Simulation summary

At the r²SCAN level, Li6KAsSe2 in R-3m, rhombohedral shows a ΔEf of -1.14 eV per atom.
At the PBE level, ScAgSe2 in R3m, rhombohedral shows a ΔEf of -1.10 eV per atom.
At the r2SCAN+U level, MnAgF3 in R3m, rhombohedral shows a ΔEf of -2.17 eV per atom.
In the lab, MnAl2O4 (Fd-3m) shows a formation enthalpy of -501.4 kcal/mol (spinel, 298 K). At the r²SCAN level, manganese aluminate spinel in Fd-3m, cubic shows a ΔEf of -2.93 eV per atom.
According to PBE, TlDy in Pm-3m, cubic has a ΔEf of -0.34 eV per atom.
According to PBE, OsLiO4 in I-4, tetragonal has a ΔEf of -1.29 eV per atom.
At the PBE level, sodium tetrathiovanadate in P-42_1c, tetragonal shows a ΔEf of -1.04 eV per atom.
According to r2SCAN+rVV10, Y2C12Te3 in P-3, trigonal has a ΔEf of -0.46 eV per atom.
According to PBE, Ta4CeB4C in Immm, orthorhombic has a ΔEf of -0.52 eV per atom.
At the r2SCAN+U level, Ga4MnO8 in C2/m, monoclinic shows a ΔEf of -2.09 eV per atom.
According to r²SCAN, Sr2TaO6B in P2_1/m, monoclinic has a ΔEf of -3.13 eV per atom.
At the r2SCAN+U level, FeNdBa2O5 in P2_1/c, monoclinic shows a ΔEf of -2.86 eV per atom.
At the PBE level, Ga2In6PtO8 in Fm-3m, cubic shows a ΔEf of -1.43 eV per atom.
Measurements on PbV2O6 (Pnma) find a formation enthalpy of -1842 kJ/mol (room-temperature solution calorimetry). At the r²SCAN level, lead metavanadate in C2/m, monoclinic shows a ΔEf of -2.28 eV per atom.
According to r²SCAN, lithium monoboride in Pn-3m, cubic has a ΔEf of -0.03 eV per atom.
At the r2SCAN+rVV10 level, ZrCoBi in F-43m shows a ΔEf of -0.44 eV per atom.